Computed values

* Ti2V2C3 in C2/m, (001) surface, 14.8 Å film: DFT-PBEsol workfunction 3.74 eV
* Sn2S3Se, Sb substituting for Se in a sheet, 1 in 6: DFT (r2SCAN) unit-cell parameter a 7.440 Å, cell length b 12.87 Å, height difference Δz between the highest and lowest atoms 3.616 Å, ⟨d⟩ from the doped site to its 3 NNs 2.957 Å, change in the in-plane area per atom 0.354 %
* Ru₃WTa₄ in I4/mmm, No. 139, Zr atom occupying a Ta lattice site, site fraction 1/16: DFT-PBEsol average DOS within approximately ±0.4 eV of the Fermi level 0.820 states/eV per atom
* BiSrLi(100) surface in Pnma, No. 62, film 12.1 angstroms in thickness: MVS EA 2.69 eV
* Ta₂MnS₆ in C2/m, No. 12: rVV10 unit-cell parameter a 15.43 Å, cell length b 3.406 Å, length of lattice vector c 7.095 Å, volumetric mass density 5.721 g/cm³, mean distance to the closest neighbouring atom 2.397 Å, interaxial angle β in the conventional cell 108.5 deg
* Ge₂SnSi₃C₆ in P1, No. 1: DFT (r2SCAN) enthalpy of formation 0.50 eV per atom
* SnCoTi in Pnma, No. 62: SevenNet-l3i5 (machine-learned potential) atomic volume 16.8 Å³/atom; vs measured: SnCoTi (F-43m): volume = 18.08 Å³/atom (diffraction)
* PtCs₂P₂ in Cmcm, No. 63, neutral He in an interstitial position, 30-atom supercell, elemental reference states: hybrid DFT (HSE06) (remark: doubtful: it includes the strain energy of another functional's geometry) E_f 0.37 eV
* IrBa₂O₃(010) surface in Immm, No. 71, film 8.0 angstroms in thickness: DFT (r2SCAN) mean distance to the closest neighbouring atom 2.176 Å, slab thickness between the outermost nuclei 6.149 Å, minimum distance between any two atoms 1.943 Å
* B₆P₂AsSb₃ in P3m1, No. 156, neutral interstitial Sb, 48-atom supercell, elemental reference states: DFT-PBEsol E_f 6.48 eV
* GaCr₃Zn₂Se₈ in R3̄m, No. 166: DFT (r2SCAN) (remark: not the ground state) largest local magnetic moment (spin contribution) 3.025 μ_B
* CaAuZn3 in Cmcm, (110) surface, 10.2 Å film: vdW-DF3-opt2 workfunction 3.94 eV